Simulation summary

Sc2Mg2AuCd3 (space group P-4m2)
functional: DFT-r2SCAN
wavelength (dip in reflectance): 510 nm
reflectance (dip in reflectance): 38 %

Sr2Pt3Ga4Al (space group P-4m2)
functional: DFT-r2SCAN
reflectance (450 nm): 56 %
reflectance (550 nm): 58 %
reflectance (633 nm): 64 %
reflectance (650 nm): 64 %

Y3GaSe6 (space group Cmc21)
functional: r2SCAN+rVV10
shear modulus: 28.5 GPa
Young's modulus: 73.7 GPa
Poisson ratio: 0.29
density: 5.22 g/cm³
hydrostatic bulk modulus: 59.6 GPa
universal anisotropy index: 0.45

BaCeW2N6 (space group Amm2)
functional: DFT-r2SCAN
volume: 14.1 Å³/atom

NaPuBe2H8 (space group P-3)
functional: DFT-r2SCAN
interband onset: 0.45 eV
sunlight absorbed by an opaque piece: 88 %
daylight through a 10 nm film: 92 %
width of hyperbolic range: 0.00 eV
mean interband ε2 from 800 to 2500 nm: 2.2

Cs2CuFeBr6 (space group I4/mmm)
functional: r2SCAN+U+rVV10
energy above hull: 48 meV/atom
density: 4.96 g/cm³

W2MoMnB4 (space group Pmm2)
functional: DFT-r2SCAN
states at the Fermi level per eV per atom of its element (W 5d): 0.46
states at the Fermi level per eV per atom of its element (Mo 4d): 0.48
states at the Fermi level per eV per atom of its element (Mn 3d): 0.64
states at the Fermi level per eV per atom of its element (B 2p): 0.074

C4H9ClO2S (space group P21/c)
functional: r2SCAN+rVV10 shifted to the HSE06 gap
refractive index at 589 nm (along a): 1.62
refractive index at 589 nm (perpendicular to the ab plane): 1.70
refractive index at 589 nm (along b): 1.70

NaZnSbS3 (space group P21/m)
functional: r2SCAN+rVV10
band centre from the valence band top (filled shells, S 3p): -2.33 eV

LuTeAt (space group Pmmn)
functional: r2SCAN shifted to the HSE06 gap + spin-orbit coupling
calculated onset above band gap: 0.88 eV
onset of direct absorption at 10 per μm: 2.63 eV
direct absorption at 589 nm: 0.19 per μm
efficiency of an ideal solar cell 0.5 μm thick by direct absorption: 11.0 %

Mg2CoCr3S8 (space group R-3m)
functional: DFT-r2SCAN
volume: 18.3 Å³/atom

TbZnPO (space group R-3m)
functional: DFT-r2SCAN
nearest neighbours (Tb–O): 2.26 Å
nearest neighbours (Zn–P): 2.36 Å

Ca8Mg2Pt (space group C2/m)
functional: DFT-r2SCAN
elastic constant (C46): 4.4 GPa

MnFeIr2 (space group P4/mmm)
functional: DFT-r2SCAN
mean Bader charge (Mn): 0.89 e
mean Bader charge (Fe): 0.75 e
mean Bader charge (Ir): -0.82 e

YIrB4 (space group I4/mmm)
functional: DFT-r2SCAN
states at the Fermi level per eV per atom of its element (Y 4d): 0.21
states at the Fermi level per eV per atom of its element (Ir 5d): 0.22
states at the Fermi level per eV per atom of its element (B 2p): 0.084

Hf (space group P63/mmc)
functional: DFT-r2SCAN
permittivity at 633 nm (ε1): -0.93
permittivity at 633 nm (ε2): 14

KFe2Al3Si2O10(OH)2 (space group P1)
functional: r2SCAN+U
mean Bader charge (K): 0.89 e
mean Bader charge (Fe): 1.48 e
mean Bader charge (Al): 2.58 e
mean Bader charge (H): 0.59 e
mean Bader charge (Si): 3.33 e
mean Bader charge (O): -1.62 e

PbV(OH)2F3 (space group P-1)
functional: r2SCAN+U+rVV10
magnetic moment: 0.00 μB/atom

KAgZrSeS2 (space group P21/m)
functional: r2SCAN shifted to the HSE06 gap
refractive index at 589 nm (at 18° from a): 2.62
refractive index at 589 nm (along b): 3.05
refractive index at 589 nm (at 37° from c): 3.13

RuHBrCl6 (space group C2)
functional: r2SCAN+rVV10
formation energy: -0.57 eV/atom

RbLaTa2O7 (space group P4/mmm)
functional: DFT-r2SCAN
calculated band gap: 2.84 eV
experiment: band gap = 3.88 eV (powder, diffuse reflectance)

Fr2LiGdBr6 (space group Fm-3m)
functional: r2SCAN+rVV10
sizes of spin moments (with spin-orbit coupling, Gd): 6.94 μB
net spin moment (with spin-orbit coupling): 6.97 μB per formula unit

Ba2Cu2USe5 (space group C2/m)
functional: r2SCAN+rVV10
other spins edge below the valence band top: 0.30 eV
other spins edge above the conduction band bottom: 0.46 eV

Sc5IrAu2 (space group Pbam)
functional: DFT-r2SCAN
elastic constant (C11): 87.9 GPa
elastic constant (C12): 77.0 GPa
elastic constant (C13): 79.4 GPa
elastic constant (C22): 158 GPa
elastic constant (C23): 80.8 GPa
elastic constant (C33): 171 GPa